compound	symmetry	case	theory	remark	volume [Å³ per atom]	experiment
Ta$_8$C$_3$N$_5$	Pmmm	Pmmm site ordering, fraction of unlike pairs = 58%	DFT-PBE	-	11.0	-
TaNbCo$_6$	P$\bar{6}$m2	-	PET-MAD-S 1.6 (machine-learned potential)	-	11.7	-
TiNbGe$_2$Si$_2$	F222	-	AM05	-	14.9	-
InGaPAs	Pm	+2.4% biaxial strain in the (100) plane	optB88-vdW	-	25.9	-
SiSn	P3m1	-	SevenNet-l3i5 (machine-learned potential)	-	27.4	-
CoAg2Cu	P2/m	-	EAM (force field)	-	14.6	-
sigma-nickel diphosphate	-	(001) biaxial strain, ε = -2%	PET-OMat-S (machine-learned potential)	not the ground state	10.5	unstrained Ni2P2O7 (P21/c): volume 10.71 Å³/atom (diffraction)
bcc hafnium	-	-	PET-MAD-S 1.6 (machine-learned potential)	-	22.1	Hf (P63/mmc): volume 22.38 Å³/atom (diffraction)
antimony tritelluride	R$\bar{3}$m	-	PBE+D3(BJ)	-	31.4	volume 31.24 Å³/atom (diffraction)
BaSn2PAs	P4mm	-	DFT (r2SCAN)	-	34.3	-
Ti$_3$GeO$_8$	Cm	(100) biaxial strain, ε = -1.5%	DFT-PBEsol	-	11.1	-
NiPd	Pm$\bar{3}$m	-	EAM (force field)	-	13.3	-